First-principles data

Crystal  Space group  System  Functional  Remark  Total magnetic moment per atom [μB/atom]  observed
Ba1 Co1 Ni1 P2  I4̄m2, no. 119  -  vdW-DF2  -  0.16  -
CuAl2-type iron digermanide  -  -  LAK  -  0.63  -
CrFeCoSi  F-43m  -  WC  doubtful  0.63  CrFeCoSi (alloy, Fm-3m): saturation moment per atom = 0.705 μB (saturation magnetization)
MnTa₂O₆ (manganese tantalate)  C2/m, no. 12  on the lattice of MnV2O6  TASK  -  0.56  -
Mn1 Si1 Zn1  P4/nmm, no. 129  -  r²SCAN  not the ground state  0.74  -
MnGa₂S₄ (manganese thiogallate)  P3̄m1, no. 164  -  r²SCAN+rVV10  not the ground state  0.71  -
Ni₂SiO₄ (nickel orthosilicate)  Fd3̄m, no. 227  -  r²SCAN  -  0.57  -
Cu3 Ni4  R3, no. 146  on the lattice of Pt4Cu3  GGA-PBEsol  -  0.26  -
L12 Fe3Pt  Pm-3m  -1.5% biaxial strain in the (111) plane  LDA  -  0.00  unstrained Fe3Pt (Cu3Au (L1_2) type, ordered, Pm-3m): saturation moment per atom = 2.2 μB (extrapolated to 0 K, magnetization)
BaEu4Y  P4/mmm  -  HSE  doubtful: it relaxed to a cell whose proportions differ from the given one's by over 8%  4.99  -
B6 Mn1 Ti2  R3̄m, no. 166  -  vdW-DF-cx  -  0.26  -
F6 Li1 Ru1  P312, no. 149  -  optB88-vdW+SOC  -  0.37  -
Co2 La1 Sb2  Fmmm, no. 69  -  r²SCAN+rVV10  -  0.39  -
Fe2 Mn1 N1 Zn1  P4/mmm, no. 123  +1% biaxial strain in the (110) plane  PBEsol+SOC  -  1.37  -
Hf2 S3 Se3 V1  R3, no. 146  -  TPSS  -  0.12  -
Ca1 Fe1 O1 Se1  P2₁, no. 4  -  TASK  -  0.00  -